We ran r2SCAN on Hf3ZrC2N2 (space group I4/mmm) and found that its cell volume per atom is 12.1 Å³ per atom.
We ran PBE on HfMo2C2Si (space group P3m1) and found that its cell volume per atom is 13.1 Å³ per atom.
When Zr2GeSiO8 (space group I-4) (-2% biaxial strain in the (001) plane) is calculated with rigid-ion Morse (force field), the cell volume per atom is 10.0 Å³ per atom.
We ran PBEsol on CsGeI2Br (space group Pmmm) (+1% uniaxial strain parallel to [100]) and found that its cell volume per atom is 37.7 Å³ per atom.
In experiments on LaScO3 (Pnma), the volume is 13.31 Å³/atom (diffraction). We ran PBEsol on LaScO3 (space group R-3c) and found that its cell volume per atom is 13.0 Å³ per atom.
When GeTi3O8 (space group P312) (-3% uniaxial strain parallel to [0001]) is calculated with r2SCAN, the cell volume per atom is 22.8 Å³ per atom.
We ran MACE-MPA-0 (machine-learned potential) on TiWN2 (space group R-3m) (external pressure of 3 GPa) and found that its cell volume per atom is 9.8 Å³ per atom.
We ran PET-OMat-S (machine-learned potential) on Zr6BSnSi (space group P-6) and found that its cell volume per atom is 19.8 Å³ per atom.